First-principles data

r2SCAN gives trigonal Pt<sub>2</sub>Zn<sub>2</sub>Si (space group P-3m1) (on the lattice of Pt2Zn2Ge) a resistivity times mean free path, ρλ (along c) of 15.46 10⁻¹⁶ Ω m². LDA predicts that rhombohedral La<sub>4</sub>Mg<sub>3</sub>Ga (space group R-3m) has a calculated band gap of 0.00 eV. OFR2 gives monoclinic InB<sub>3</sub>P<sub>4</sub> (space group Cm) a formation energy of -0.10 eV per atom. r2SCAN+SOC gives ReB2-type ruthenium diboride (space group P6<sub>3</sub>/mmc) (+2% uniaxial strain along [0001], other dimensions held) (remark: doubtful) a density of states within about 0.2 eV of the Fermi level of 0.349 states/eV per atom. r2SCAN+D3(BJ) predicts that ilmenite-type magnesium metagermanate (-2% uniaxial strain along [0001]) has a static dielectric constant of 9.8. Experiment gives unstrained MgGeO3 (Pbca) a static permittivity of 6.8 (polycrystal, microwave dielectric measurement). rev-vdW-DF2 gives monoclinic HfZr<sub>2</sub>Ir<sub>6</sub>Pt<sub>3</sub> (space group C2/m) (remark: doubtful: it includes the strain energy of another functional's geometry) an energy of mixing from ZrIr2Pt and HfIr2Pt in the P4/mmm structure of 0.392 meV/atom. TPSSh gives trigonal MgBe<sub>5</sub>S<sub>2</sub>Te<sub>4</sub> (space group P3m1) (-3% uniaxial strain along [0001]) a volume of 21.0 Å³ per atom. HSE12 predicts that hexagonal Ti<sub>4</sub>GaSiN<sub>2</sub> (space group P-6m2) has a density of states within about 0.2 eV of the Fermi level of 0.342 states/eV per atom. r2SCAN+D3(BJ) gives Rb2CdF2Cl2 (space group I4/mmm) a formation energy of -2.42 eV per atom. PBEsol predicts that tetragonal Ir<sub>2</sub>ZnGe (space group P4/mmm) has a formation energy of -0.18 eV per atom. B3PW91 gives monoclinic MgPbCdZnTe<sub>4</sub> (space group P2/m) a calculated band gap of 0.78 eV. Stillinger-Weber (force field) predicts that orthorhombic ordered ZnS<sub>0.2</sub>Te<sub>0.8</sub> (space group Imm2) has a volume of 26.5 Å³ per atom. HISS+SOC gives monoclinic SrW<sub>2</sub>O<sub>6</sub> (space group C2/m) a calculated band gap of 3.08 eV. HSE06 gives monoclinic In<sub>2</sub>Ge<sub>2</sub>ScGaS<sub>6</sub> (space group C2) a formation energy of -0.66 eV per atom. PBEsol predicts that orthorhombic Na<sub>2</sub>TiSe<sub>3</sub> (space group Imm2) (remark: without LO-TO splitting) has a highest zone-center phonon of 372 cm⁻¹. LDA predicts that trigonal Ba<sub>2</sub>SrZn<sub>2</sub> (space group P-3m1) has a density of states within about 0.2 eV of the Fermi level of 1.031 states/eV per atom. r2SCAN gives tetragonal Nb<sub>5</sub>Mo<sub>3</sub> (space group P4/mmm) (+1% biaxial strain in the (100) plane) a lattice constant c of 13.14 Å, a density of 9.071 g/cm³, a mean distance to the nearest neighbour of 2.783 Å, a shortest distance from Mo to its first shell of neighbours of 2.772 Å, a longest distance from Mo to its first shell of neighbours of 2.815 Å and a strain normal to the (100) plane of -0.658 %. GAM gives RbBaP (space group P63/mmc) a bulk modulus of 24 GPa. LDA gives trigonal Pb<sub>2</sub>In<sub>2</sub>STe<sub>4</sub> (space group P-3m1) a formation energy of -0.35 eV per atom. MACE-MPA-0 (machine-learned potential) predicts that ZrSn2 (space group Cmcm) has a volume of 23.1 Å³ per atom. r2SCAN gives Y2Rh3Si (space group R-3m) a resistivity times mean free path, ρλ (along c) of 8.244 10⁻¹⁶ Ω m². r2SCAN gives orthorhombic KGeNO (space group Pmmn) a lowest optical phonon at the zone centre (negative if imaginary) of -390.5 cm⁻¹. PBEsol gives D022 VPt<sub>3</sub> (space group I4/mmm) (+1.5% uniaxial strain along [110], other dimensions held) a lowest optical phonon at the zone centre (negative if imaginary) of 111.2 cm⁻¹. r2SCAN gives GaAl5N4P2 (space group P3m1) (at 3 GPa) a lowest optical phonon at the zone centre (negative if imaginary) of 66.45 cm⁻¹.